{"compound": "Ba2Ni3Ir5", "space_group": "R-3m", "method": "r2SCAN", "remark": "the magnetic order is undecided", "magnetization M [μ_B/atom]": 0.03}
{"compound": "CuFeO₂", "space_group": "I4₁cd, no. 110", "method": "r2SCAN+U", "magnetization M [μ_B/atom]": 0.00, "expt.": "CuFeO2 (delafossite, rhombohedral, R-3m): saturation moment per atom 1.25 μB (powder, in a saturating field, 8 K, pulsed-field magnetization)"}
{"compound": "V₃MoAl₂C₂", "space_group": "P6₃/mmc, no. 194", "method": "r2SCAN", "magnetization M [μ_B/atom]": 0.00}
{"compound": "ordered CdTe₀.₅Se₀.₅", "space_group": "R3m, no. 160", "method": "r2SCAN+rVV10", "magnetization M [μ_B/atom]": 0.00}
{"compound": "Rh₄O₃", "space_group": "P-4m2, no. 115", "method": "r2SCAN", "remark": "the magnetic order is undecided", "magnetization M [μ_B/atom]": 0.02}
{"compound": "BaPd₃Si₅", "space_group": "P6₃mc, no. 186", "method": "r2SCAN", "magnetization M [μ_B/atom]": 0.00}
{"compound": "Rb3MnGa2O6(OH)4", "space_group": "P2", "method": "r2SCAN", "magnetization M [μ_B/atom]": 0.00}
{"compound": "Au4Cd3Si", "space_group": "I4/mmm", "method": "r2SCAN+rVV10", "magnetization M [μ_B/atom]": 0.00}
{"compound": "Mn₇As₃", "space_group": "C2, no. 5", "method": "r2SCAN+rVV10", "magnetization M [μ_B/atom]": 0.03}
{"compound": "AuGaZrO4", "space_group": "P1", "method": "r2SCAN", "magnetization M [μ_B/atom]": 0.00}
{"compound": "BaAuGaSe₃", "space_group": "C2/m, no. 12", "method": "r2SCAN", "magnetization M [μ_B/atom]": 0.00}
{"compound": "ScRhCu₂", "space_group": "P4mm, no. 99", "method": "r2SCAN", "magnetization M [μ_B/atom]": 0.00}
{"compound": "K₅Ti₂F₁₃", "space_group": "Cm, no. 8", "method": "r2SCAN", "magnetization M [μ_B/atom]": 0.00}
{"compound": "FeIn₂Se₄", "space_group": "I-4, no. 82", "method": "r2SCAN+rVV10", "magnetization M [μ_B/atom]": 0.00}
{"compound": "NiGaSbS4", "space_group": "P-42m", "method": "r2SCAN+rVV10", "magnetization M [μ_B/atom]": 0.00}
{"compound": "V₃AlC₂", "space_group": "P6₃/mmc, no. 194", "method": "r2SCAN", "magnetization M [μ_B/atom]": 0.00}